DFT results

formula	symmetry	system	theory	remark	result	expt.
xenotime thulium orthophosphate	-	-	r²SCAN+rVV10	-	formation energy -3.41 eV per atom	formation enthalpy = -1965 kJ/mol, or -3.394 eV/atom (powder, 298.15 K, oxide-melt solution calorimetry)
Bi4MgTe7(0001)	P-3m1, No. 164	-	r²SCAN	-	surface energy 0.04 J/m²	-
Ca3FeSi2O8	Pmc2_1, No. 26	-	r²SCAN+U	-	density 3.32 g/cm³; energy above competing phases 47 meV/atom	-
Mn12Ge5	R32	-	r²SCAN	-	shear modulus 40 GPa; Young's modulus 102 GPa	-
PbCuAsO4	P2/c	temperature: 300	r²SCAN+U+rVV10	-	lattice thermal conductivity along c at 300 K by the Boltzmann equation in r2SCAN+U 2.36 W/(m K)	-
CsTeSe3	P2_1/c, No. 14	-	G0W0@r²SCAN	-	complexity factor of the electrons by G0W0 2.7; electron mass by G0W0, in the lightest direction 0.31 mₑ; electron mass by G0W0, in the heaviest direction 2.23 mₑ; assured complexity factor of the electrons by G0W0 2.7; assured density-of-states mass of the electrons by G0W0 1.07 mₑ	-
tetragonal BaNi2As2	-	-	r²SCAN+rVV10, for the best-conducting or the mean polarisation	above a zero of ε1 at 1.68 eV that is too damped to count	energy of the lowest plasmon for the best-conducting or the mean polarisation 12.93 eV	-
CuCoS4	P2_1/c, No. 14	-	r²SCAN	-	density 4.63 g/cm³; energy above competing phases 35 meV/atom; cohesive energy 3.72 eV/atom; states at Fermi level 0.33 per eV per atom	-
EuCd2I6	R-3m, No. 166	-	HSE	-	calculated band gap 2.14 eV	-
Sc5O7	C2/m, No. 12	-	r²SCAN	-	mean linear thermal expansion at 300 K in the full quasi-harmonic approximation by r2SCAN 9.2 10⁻⁶/K; share of the positive part of the expansion at 300 K that modes with a negative Grüneisen parameter cancel, by r2SCAN 0.00 %	-
La2Pd15Ag2	R-3m, No. 166	-	r²SCAN	-	bulk modulus 145 GPa	-
Sc2Hf3N4	C2/m, No. 12	-	anisotropic Eliashberg theory in r²SCAN	-	superconducting temperature by anisotropic Eliashberg theory in r2SCAN 2.2 K	-
SrTi2Nb2O6	P4/mmm, No. 123	at: A	r²SCAN, harmonic	-	lowest optical phonon at Γ (negative if imaginary) by r2SCAN 72 cm⁻¹; highest phonon at Γ without the LO shift by r2SCAN 647 cm⁻¹; lowest phonon among the waves that double the cell (negative if imaginary) by r2SCAN -132 cm⁻¹; most imaginary phonon (negative, or 0 if there is none) by r2SCAN -132 cm⁻¹; top of the phonon spectrum by r2SCAN 726 cm⁻¹; lowest phonon at A (negative if imaginary) by r2SCAN -132 cm⁻¹	-
Cu2In2SeS3	C2	(20-1) surface	r²SCAN+rVV10	-	surface energy 0.65 J/m²	-
SrCu2O2	I4_1/amd, No. 141	-	r²SCAN+U	-	calculated band gap 2.44 eV	optical gap = 3.3 eV (tetragonal, direct, approximate)
Ni4FeS4	P4mm, No. 99	-	r²SCAN	-	bulk modulus 70 GPa	-
YPt2Zn4	P4_2/mnm, No. 136	-	G0W0@r²SCAN	-	lifetime of electrons at 2 eV by G0W0 7.3 fs; inelastic mean free path of electrons at 2 eV by G0W0 2.8 nm; inelastic mean free path of electrons at 5 eV by G0W0 0.9 nm; lifetime of holes at 2 eV by G0W0 8.2 fs; inelastic mean free path of holes at 2 eV by G0W0 4.4 nm	-
TlNi2SbO6	R3	-	HSE06, on the structure from r²SCAN+U, of the electrons alone, at long wavelengths	-	refractive index in HSE06 2.201; birefringence in HSE06 0.048	-
perovskite strontium stannate	Pnma, No. 62	-	r²SCAN	without LO-TO splitting	highest zone-center phonon 750 cm⁻¹	-
Ca3CdO4	Pmmn	-	perturbation theory (r²SCAN)	-	electronic permittivity, as AMSET was given it 3.5	-
Ba2SnTe3	Pnma, No. 62	-	r²SCAN+rVV10	-	volume 38.8 Å³ per atom	-
pyrite-type platinum diphosphide	-	-	r²SCAN	-	magnetic moment 0.00 μB per atom	-
Na2CdSnS4	I-4	(112) surface	r²SCAN	-	surface energy 0.45 J/m²	-
CaCd2Te3	Cc	-	perturbation theory (r²SCAN)	-	electronic permittivity, as AMSET was given it 5.9	-
BeSiP2	I-42d	-	TASK	-	calculated excess of the least direct gap over the band gap in TASK 0.00 eV	-
LiRhGeO4	Imma	-	HSE	-	calculated least direct gap 3.88 eV; calculated band gap with spin-orbit coupling 3.74 eV; density 5.69 g/cm³; energy above competing phases -85 meV/atom	LiRhGeO4 (spinel): density = 5.55 g/cm³ (X-ray density)
Li5TaO5(010)	C2/m, No. 12	-	r²SCAN+rVV10	-	surface energy 0.86 J/m²	-
LaPd3S4	Pm-3n, No. 223	-	linear response in r²SCAN	-	electron-phonon coupling λ in r2SCAN 0.44	-
KInO2	R-3m, No. 166	-	HSE06+D3	-	calculated least direct gap 4.11 eV; calculated band gap with spin-orbit coupling 3.96 eV; density 5.53 g/cm³; energy above competing phases -139 meV/atom	-
CaIn7	Fm-3m, No. 225	-	anisotropic Eliashberg theory in PBEsol	-	superconducting temperature by anisotropic Eliashberg theory 3.3 K	-
Sc4SiS2	Cmcm, No. 63	-	r²SCAN	-	ratio of the second-greatest to the greatest of the three principal plasma energies 0.89; share of sunlight that a flat surface absorbs 52 %; transmittance of daylight through a film 10 nm thick 36 %; plasmonic quality −ε1/ε2 at 633 nm 0.00; reflectance at 633 nm 39 %; contrast of the reflectance between polarisations at 633 nm 8 points	-
SmRh	Pm-3m	(211) surface	r²SCAN	-	work function 3.00 eV	-